First-principles data

A sheet of RhSbSe4 [C2/m] (4 layers) was studied in rVV10, where its computed smallest direct gap equals 0.603 eV.
The (100) face of ordered PbSe<sub>0.5</sub>Te<sub>0.5</sub> [Pmmn, no. 59] (8.8 Å thick film) was studied in HSE12, where its computed smallest direct gap equals 1.462 eV. Experimentally, bulk PbSe0.5Te0.5 (alloy, Fm-3m) has a band gap of 0.3 eV (300 K, optical gap).
The (100) face of Ba<sub>3</sub>GeO [Pnma, no. 62] (3.8 Å thick film) was studied in DFT-HSE06, where its computed smallest direct gap equals 0.190 eV. In the lab, Ba3GeO (Pnma) shows an optical gap of 0.58 eV (at an unstated temperature, by diffuse reflectance, on a polycrystal).
Pb2Sn2S3Te [P-1] was studied in r2SCAN+rVV10 (remark: doubtful: the gap is so narrow that the bands may be crossed or inverted), where its computed smallest direct gap equals 0.095 eV.
Within HSE06+D3, CdZn2Se3 [P21/m] is found to have a computed smallest direct gap of 2.173 eV.
Within SCAN+rVV10, TiHf<sub>3</sub>S<sub>6</sub>Se<sub>2</sub> [Cm, no. 8] is found to have a computed smallest direct gap of 0.656 eV.
The (110) face of half-Heusler RuVSb (8.4 Å thick film) was studied in DFT-HSE06, where its computed smallest direct gap equals 0.856 eV.
The (001) face of MoCs<sub>2</sub>O<sub>2</sub>S<sub>2</sub> [C2/c, no. 15] (4.4 Å thick film) was studied in DFT (LDA), where its computed smallest direct gap equals 2.637 eV.
Pb<sub>2</sub>SBr<sub>2</sub> [Cmcm, no. 63] was studied in DFT (LDA), where its computed smallest direct gap equals 1.664 eV.
The (100) face of Al<sub>6</sub>AsSb<sub>5</sub> [C2, no. 5] (6.4 Å thick film) was studied in TPSS, where its computed smallest direct gap equals 0.198 eV.
InLiSi<sub>2</sub>O<sub>6</sub> clinopyroxene was studied in HSE12, where its computed smallest direct gap equals 6.374 eV.
Within DFT-HSE06, the (001) surface of Pb2CdS3 [Cmcm] (5.8 Å film) is found to have a computed smallest direct gap of 2.551 eV.
The (100) face of TiCsSeS<sub>2</sub> [P-1, no. 2] (5.4 Å thick film) was studied in DFT-HSE06, where its computed smallest direct gap equals 2.222 eV.
Within DFT-r2SCAN, Cd<sub>2</sub>RaAs<sub>2</sub> [P-3m1, no. 164] is found to have a computed smallest direct gap of 0.463 eV.
Within sX-LDA, the (010) face of BiSnCuTe<sub>3</sub> [P2<sub>1</sub>/m, no. 11] (4.2 Å thick film) is found to have a computed smallest direct gap of 1.226 eV.
PtFeTi<sub>2</sub>Sb<sub>2</sub> [I-42d, no. 122] was studied in DFT-HSE06, where its computed smallest direct gap equals 1.631 eV.